First-principles data

DFT (LDA) predicts that GeLuScTiO6 (space group R3) has a ΔEf of -3.27 eV atom⁻¹.
DFT (PBE) gives WC-type zirconium monotelluride a ΔEf of -0.91 eV atom⁻¹.
SevenNet-l3i5 (machine-learned potential) predicts that SiGe7 (space group R3) has a ΔEf of 0.11 eV atom⁻¹.
DFT (PBEsol) predicts that Cs3Mg3BrCl8 (space group Cm) has a ΔEf of -2.00 eV atom⁻¹.
PET-OMat-S (machine-learned potential) gives Ba4SnPb3S8 (space group P1) a ΔEf of -1.32 eV atom⁻¹.
PBE+D3(BJ) predicts that NbW3S5Se3 (space group Cm) has a ΔEf of -0.86 eV atom⁻¹.
r2SCAN+D4 predicts that AuAlAsBr (space group Cc) (remark: doubtful: it includes the strain energy of another functional's geometry) has a ΔEf of -0.47 eV atom⁻¹.
DFT (PBE) gives SnSi2GeO8 (space group P-1) a ΔEf of -2.05 eV atom⁻¹.
DFT (LDA) gives monoclinic molybdenum(IV) telluride (remark: doubtful: it includes the strain energy of another functional's geometry) a ΔEf of -0.28 eV atom⁻¹. In the lab, MoTe2 (P21/m) shows a formation enthalpy of -0.2902 eV/atom (powder, 298.15 K, quoted from O'Hare and Hope).
vdW-DF-cx gives BaH2 (barium dihydride) (space group Pnma) (remark: doubtful: it includes the strain energy of another functional's geometry) a ΔEf of -0.72 eV atom⁻¹. As measured, it has a formation enthalpy of -40.9 kcal/mol (298 K).
SevenNet-l3i5 (machine-learned potential) predicts that ordered NiS0.5Se0.5 (space group P4mm) (remark: doubtful: it includes the strain energy of another functional's geometry) has a ΔEf of -0.29 eV atom⁻¹.
DFT (LDA) gives a two-dimensional (2D) nanosheet of ordered GeAs0.5P0.5 (space group Cm) (number of layers: 1) (remark: doubtful: it includes the strain energy of another functional's geometry) a ΔEf of 0.07 eV atom⁻¹.
DFT (PBE) predicts that Na5InSe2S2 (space group P21) (remark: doubtful: it includes the strain energy of another functional's geometry) has a ΔEf of -1.01 eV atom⁻¹.
DFT (PBE) gives Tl2Ti2AsPSe10 (space group Cm) a ΔEf of -0.54 eV atom⁻¹.
DFT (PBE) gives ordered NiGe0.5Si0.5 (space group P21/m) a ΔEf of -0.40 eV atom⁻¹.
MACE-MPA-0 (machine-learned potential) predicts that SnSiO4 (space group I41md) has a ΔEf of -2.18 eV atom⁻¹.
DFT (PBE) gives NiAs2O6 (space group P-31m) (remark: doubtful) a ΔEf of -1.06 eV atom⁻¹.
DFT (r2SCAN) gives HfZrTi2Ge4Si4 (space group C222) a ΔEf of -0.44 eV atom⁻¹.
DFT (PBEsol) predicts that InAlCTe (space group R3m) has a ΔEf of 0.34 eV atom⁻¹.
PET-OMat-S+D3(BJ) (machine-learned potential) gives ZrSn3Se8 (space group P-3m1) a ΔEf of -0.58 eV atom⁻¹.
DFT (r2SCAN) predicts that Hf3Si2 (space group P4/mbm) has a ΔEf of -0.84 eV atom⁻¹.
DFT (LDA) predicts that Sc4COCl4 (space group P2/m) has a ΔEf of -2.32 eV atom⁻¹.
DFT (r2SCAN) gives ordered Sn0.375Si0.125Ge0.5 (space group P-43m) a ΔEf of 0.06 eV atom⁻¹.
DFT (PBE) gives Mn4Co2CuAuAl8 (space group Fmmm) (remark: doubtful: it includes the strain energy of another functional's geometry) a ΔEf of -0.32 eV atom⁻¹.